DFT results

When GeSb<sub>2</sub>Se<sub>4</sub> (R-3m, No. 166) is calculated with evGW0, the calculated bandgap is 0.51 eV.

We ran DFT-HSE06 on LaNb<sub>7</sub>O<sub>12</sub> (P2<sub>1</sub>/c, No. 14) and found that its calculated bandgap is 1.21 eV.

When Pr<sub>17</sub>Dy<sub>6</sub>YO<sub>36</sub> (P1, No. 1) is calculated with DFT-HSE06 (remark: 4f levels left out), the calculated bandgap is 5.39 eV.

We ran DFT-r2SCAN on Hf<sub>7</sub>W(P<sub>2</sub>O<sub>7</sub>)<sub>8</sub> (P1, No. 1) and found that its calculated bandgap is 0.73 eV.

When Bi<sub>3</sub>ScO<sub>6</sub> (R-3, No. 148) is calculated with DD-r²SCANH with spin-orbit coupling, the calculated bandgap is 3.88 eV.

When MoSeS (P-3m1) is calculated with DFT-HSE06, the calculated bandgap is 1.24 eV. As measured, MoSeS (Janus 1H monolayer, P3m1) has an optical gap of 1.75 eV (monolayer, 77 K, photoluminescence).

We ran r²SCAN+U on Ca24Co5TiO36 (P-3) and found that its calculated bandgap is 1.88 eV.

When ordered Ga<sub>1.5</sub>Al<sub>0.5</sub>O<sub>3</sub> (R-3, No. 148) is calculated with DD-r²SCANH with spin-orbit coupling, the calculated bandgap is 6.21 eV. As measured, Ga1.5Al0.5O3 (alloy, monoclinic beta, C2/m) has a band gap of 5.15 eV (film, XPS energy loss onset).

We ran DFT-r2SCAN on Lu<sub>15</sub>InZr<sub>16</sub>O<sub>56</sub> (C2, No. 5) and found that its calculated bandgap is 4.44 eV.

When CaSn(BO3)2 (R-3) is calculated with r²SCAN+U, the calculated bandgap is 4.73 eV.

When Cs<sub>2</sub>BiSb<sub>2</sub> (Fmmm, No. 69) is calculated with r²SCANh, the calculated bandgap is 0.66 eV.

When PmS<sub>2</sub> (P2<sub>1</sub>/c, No. 14) is calculated with DFT-HSE06 (remark: 4f levels left out), the calculated bandgap is 1.07 eV.

When HfCl<sub>4</sub> (P2/c, No. 13) (start: r²SCAN) is calculated with GW (G0W0@r²SCAN), the calculated bandgap is 6.98 eV.

When MoRe<sub>2</sub>Se<sub>4</sub> (P1, No. 1) is calculated with DFT-HSE06, the calculated bandgap is 1.65 eV.

We ran r²SCAN+D4 on TaMoTe<sub>4</sub> (Pmn2<sub>1</sub>, No. 31) and found that its calculated bandgap is 0.00 eV.

When Mg2TaN3 (Cmc21) is calculated with DFT-HSE06, the calculated bandgap is 4.17 eV.

We ran r²SCAN+rVV10 on Ba<sub>2</sub>Ge (Pnma, No. 62) and found that its calculated bandgap is 0.15 eV.

We ran DFT-HSE06 on MgCrO<sub>4</sub> (C2/m, No. 12) and found that its calculated bandgap is 3.77 eV.

When K2ZnSb(SH)S3 (P-1) is calculated with DFT-r2SCAN, the calculated bandgap is 3.14 eV.

We ran DFT-HSE06 on CaSb2Te4 (R-3m) and found that its calculated bandgap is 1.05 eV.

When Li<sub>6</sub>CdCl<sub>8</sub> (Fm-3m, No. 225) is calculated with r²SCAN+rVV10, the calculated bandgap is 4.88 eV.

We ran DFT-HSE06 on LuAl(BO<sub>3</sub>)<sub>2</sub> (R-3, No. 148) and found that its calculated bandgap is 7.78 eV.

When pyrite FeS<sub>2</sub> (Pa-3, No. 205) (spin polarization neglected) is calculated with DFT-r2SCAN, the calculated bandgap is 0.91 eV.

We ran DD-RSH-CAM with spin-orbit coupling on AgC<sub>2</sub>O<sub>2</sub> (P2<sub>1</sub>/c, No. 14) and found that its calculated bandgap is 3.69 eV.